crystal	space group	functional	volume [Å^3/atom]	experiment
Sr-Pd compound Sr2Pd3	Cmce, no. 64	r2SCAN	23	-
Mg-La-Pt-Ag compound Mg4La2PtAg	Amm2, no. 38	PBEsol	24	-
silver gallium oxide (AgGaO2)	I-42d, no. 122	r2SCAN	14	AgGaO2 (Pna21): volume 13.59 Å³/atom (293 K, diffraction)
cobalt germanide (Co5Ge3)	P6_3/mcm, no. 193	PBEsol	12	-
BaS6	C2/c	r2SCAN	28	-
yttrium iron silicide (Y2Fe3Si)	P6_3/mmc, no. 194	PET-OMat-S (machine-learned potential)	16	-
tin platinum oxide (SnPtO4)	C2/m, no. 12	r2SCAN+D3(BJ)	12	-
SnHgMg2S3Te	Imm2, no. 44	PET-OMat-S (machine-learned potential)	24	-
MgFeF4	C2/c	HSE06	11	-
Ta2CSe2	C2/m, no. 12	r2SCAN+D3(BJ)	17	-
Ra2Na3AgSi2S8	P2, no. 3	r2SCAN	25	-
Ba2Zn2SiSn	P-6m2	r2SCAN	29	-
AgTeSe4	P2/c, no. 13	PET-OMat-S (machine-learned potential)	28	-
Zr-Zn-Ga compound Zr4ZnGa	P4/mcc, no. 124	r2SCAN	20	-
W-Ru-Ni compound W2RuNi	I4/mmm, no. 139	r2SCAN	14	-
ZrP2O6F2	P-3m1, no. 164	r2SCAN+D3(BJ)-ATM	14	-
La-Mn-Re-In compound La2MnReIn10	I4/mmm, no. 139	SevenNet-0 (machine-learned potential)	25	-
vanadium hafnium tantalum carbide (VHfTaC3)	I4mm, no. 107	r2SCAN+D3(BJ)	11	-
TiPd3	I4/mmm	MACE-MPA-0 (machine-learned potential)	15	TiPd3 (Pm-3m): volume 13.94 Å³/atom (diffraction)
BaPd2SnSb	P21/m	PET-OMat-S (machine-learned potential)	25	-
Ti2Br4ICl	Pm, no. 6	rVV10	29	-
calcium platinum oxide (CaPtO3)	P6_322, no. 182	SevenNet-0 (machine-learned potential)	14	CaPtO3 (Cmcm): volume 11.40 Å³/atom (diffraction)
Sn-Cu-Ag compound Sn6CuAg5	R-3, no. 148	HSEsol	22	-
Mg-Y-Rh compound MgYRh	Pnma, no. 62	r2SCAN	21	-